[DFT (PBEsol)] monoclinic ordered Hg₀.₂Zn₀.₈S (Cm, No. 8): lattice constant a = 6.666 Å, lattice constant b = 3.848 Å, lattice constant c = 16.04 Å
[RPBE] rutile vanadium(IV) oxide, (100) face, 4.5 Å film: density of states within about 0.2 eV of the Fermi level = 0.377 states/eV per atom, spin polarisation near the Fermi level = 99.97 %, largest spin moment on one atom = 1.037 μB
[PET-MAD-S 1.6 (machine-learned potential)] orthorhombic Ba₂CdAs₂ (Cmc2₁, No. 36): volume = 32.8 Å³ per atom [expt.: volume 32.18 Å³/atom (150 K, diffraction)]
[DFT (PBEsol)] cubic Be₃Mn (Pm-3m, No. 221), (111) face, 7.4 Å film: density of states within about 0.2 eV of the Fermi level = 0.514 states/eV per atom, spin polarisation near the Fermi level = 1.03 %, largest spin moment on one atom = 0.029 μB
[revTPSS] Ta2O5 (Pmmn), (010) surface, 13.1 Å film: computed band gap = 1.11 eV [expt.: bulk Ta2O5 (phase not stated): band gap 4.0 eV]
[optB88-vdW] MoAs2 (C2/m) (remark: doubtful: it includes the strain energy of another functional's geometry): energy of formation = -0.18 eV per atom
[HSE06 hybrid DFT] Sn3SeTe2 (P-3m1), (11-20) surface, 4.5 Å film: ionization potential = 5.05 eV
[LAK] tetragonal Ta₂VC₃ (I4/mmm, No. 139), neutral vacant Ta site (Va_{Ta}), 30-atom cell, from the pure elements (remark: doubtful: it includes the strain energy of another functional's geometry): defect formation energy = 4.17 eV